Sn$_2$PtSe$_6$ (space group P-31m, No. 162) by DFT-LDA -> stiffness matrix element C13 22.50 GPa, stiffness matrix element C33 26.80 GPa, stiffness matrix element C44 9.23 GPa, ν$_H$ 0.276
CsScS$_2$ (space group P6$_3$/mmc, No. 194), uniaxial strain ∥ [1-100]: -1.5% by GGA-PBEsol -> calculated band gap 1.4 eV
Sn$_2$Ge$_4$SiC (space group Fmm2, No. 42) by vdW-DF2 -> volume per atom 25 Å3/atom
fluorite-type cobalt disilicide by DFT-LDA -> volume per atom 12 Å3/atom [measured: volume 12.87 Å³/atom (diffraction)]
Fe$_5$Ga (space group Cmmm, No. 65), (001) in-plane biaxial strain of +1.6%, no out-of-plane cell relaxation by GGA-PBEsol -> net magnetization 1.8 μB per atom
Cu$_2$HgBr$_2$ClI (space group P1, No. 1) by PET-OMAD-S (machine-learned potential) -> Voigt–Reuss–Hill shear modulus 7.87 GPa, aggregate Young's modulus Y (VRH) 20.80 GPa, maximum zone-centre vibrational frequency of the computational cell 249.5 cm⁻¹, Cu$_2$HgBr$_3$I–Cu$_2$HgCl$_3$I mixing energy (P1 endmembers as reference) -0.528 meV atom⁻¹, ν$_H$ 0.322, polycrystalline P-wave velocity 2.303 km s⁻¹
CaCo2GeP (space group I4mm) by GGA-PBEsol -> D(E) averaged from about 0.2 eV below to about 0.2 eV above E$_F$ 0.680 states/eV per atom, Voigt–Reuss–Hill shear modulus 76.51 GPa, aggregate Young's modulus Y (VRH) 188.5 GPa, stiffness matrix element C11 225.8 GPa, stiffness matrix element C12 65.36 GPa, stiffness matrix element C13 80.77 GPa
Cs$_3$KAu$_2$P$_2$ (space group Pm, No. 6) by r²SCAN -> volume per atom 34 Å3/atom